Simulation summary

DFT (r2SCAN) run on Mo4IrRhAl6 [P-3m1] finished: cell volume per atom = 14 Å^3/atom
rev-vdW-DF2 run on ZrNbMo2S8 [P-6m2] finished: cell volume per atom = 19 Å^3/atom
DFT (r2SCAN) run on Cu8Sn3 [C2/m] finished: DOS near E_F (about ±0.4 eV) = 0.290 states/eV per atom, isotropic shear modulus μ (Hill approximation) = 21.88 GPa, modulus of elasticity (Hill average) = 61.72 GPa, Poisson's ratio (Voigt–Reuss–Hill average) = 0.410, longitudinal sound velocity v_l (polycrystalline) = 3.991 km s⁻¹, v_t (polycrystal) = 1.555 km s⁻¹
DFT (r2SCAN) run on Fe6InSi [R-3m] finished: E_f = 0.0 eV/atom
WC run on Ca3Ag3BiP2 [P-6] (remark: doubtful: it includes the strain energy of another functional's geometry) finished: E_f = -0.7 eV/atom
DFT (r2SCAN) run on BeHg2Zn2S5 [C2221] finished: E_f = -0.7 eV/atom
GW (G0W0@r²SCAN) run on ScNbO4 [I41/a] finished: calculated band gap = 5.1 eV; vs experimental value: ScNbO4 (monoclinic wolframite-type, P2/c): band gap = 4.8 eV (powder, UV-vis diffuse reflectance)
hybrid DFT (HSE06) run on Nb3W2 [I4/mmm] finished: lowest zone-centre optic mode frequency (negative when imaginary) = 76.89 1/cm
WC run on Sc2SbPO6 [R3m] finished: electron effective mass m* = 0.98 m_0
MS1 run on MoCr4Al [F-43m] finished: calculated band gap = 0.0 eV
PBE0 run on Ba2ScTaO6 [P4/mmm] finished: calculated band gap = 3.1 eV; vs experimental value: Ba2ScTaO6 (Fm-3m): band gap = 4.66 eV (powder, diffuse reflectance)
hybrid DFT (HSE06) run on LaYO3 [P-6m2], -1.6% biaxial strain in the (0001) plane finished: strain component in the direction normal to (0001) = 0.479 %
PBEsol+DMFT run on BiFeO3 [P4mm] finished: calculated band gap = 1.9 eV
MACE-MPA-0 (machine-learned potential) run on ordered GeSe0.5Te0.5 [Pm] (remark: doubtful: it includes the strain energy of another functional's geometry) finished: energy per atom referenced to the R3m-ordered phase with 40% unlike pairs = -6.690 meV/atom
hybrid DFT (HSE06) run on Sr3WS6 [C2/m] finished: E_f = -1.4 eV/atom
MS1 run on In6PBi2Sb3 [Cm], +3% uniaxial strain along [001] finished: DOS near E_F (about ±0.4 eV) = 0.090 states/eV per atom
hybrid DFT (HSE06) run on Rh3IrAl4 [P4/mmm] finished: C33 = 391.4 GPa, C44 = 130.2 GPa, Poisson's ratio (Voigt–Reuss–Hill average) = 0.263, longitudinal sound velocity v_l (polycrystalline) = 6.440 km s⁻¹, v_t (polycrystal) = 3.652 km s⁻¹, Debye temperature from elastic wave velocities = 512.4 K
DFT (PBEsol) run on B7N5P2 [R3m] finished: DOS near E_F (about ±0.4 eV) = 0.072 states/eV per atom
r²SCAN+rVV10 run on MgBi2O4 [C2/m] finished: cell volume per atom = 14 Å^3/atom
DFT (r2SCAN) run on ordered Cs1.5K0.5PdH2 [Amm2] finished: cell volume per atom = 26 Å^3/atom
DFT (PBEsol) run on Sr2NiCuP2 [P-6m2] (remark: without LO-TO splitting) finished: top zone-centre optical mode = 311 1/cm
r²SCAN+D3(BJ) run on C14H8ClNO2 [P212121], at 4.5 GPa finished: lowest zone-centre optic mode frequency (negative when imaginary) = 35.17 1/cm
DFT (LDA) run on C4H5N3O2 [P1], +2% uniaxial strain along [010] finished: calculated band gap = 2.3 eV
vdW-DF2 run on Hf5Cd4Al [P4/mmm], +1% biaxial strain in the (001) plane finished: DOS near E_F (about ±0.2 eV) = 0.917 states/eV per atom
DFT (r2SCAN) run on L12 NbCo3 [Pm-3m], +1.6% uniaxial strain along [001] finished: density = 9.535 g/cm^3, nearest-neighbor distance averaged over all atoms = 2.534 Å, shortest Nb–X distance (X in the first shell) = 2.534 Å, longest Nb bond length in the first coordination shell = 2.560 Å, average transverse strain = -0.487 %
DFT (PBEsol) run on Ca2MoO4 [Cmce], at 8 GPa finished: cell volume per atom = 12 Å^3/atom
DFT (LDA) run on GeSnS2Te2 [P-3m1] finished: E_f = -0.1 eV/atom
r²SCAN+D3(BJ) run on OsO2F4 [P61], +0.5% biaxial strain in the (0001) plane (remark: without LO-TO splitting) finished: top zone-centre optical mode = 1021 1/cm
HSE06@PBE run on BiSbS3, sheet finished: electron affinity χ = 4.9 eV
DFT (r2SCAN) run on BN [R3m] finished: electron effective mass m* = 0.49 m_0
HISS run on Nb3Pt2 [P63/mmc] finished: calculated band gap = 0.0 eV
DFT (r2SCAN) run on ordered LaIn0.25Ga0.75O3 [P-1] finished: electron effective mass m* = 0.51 m_0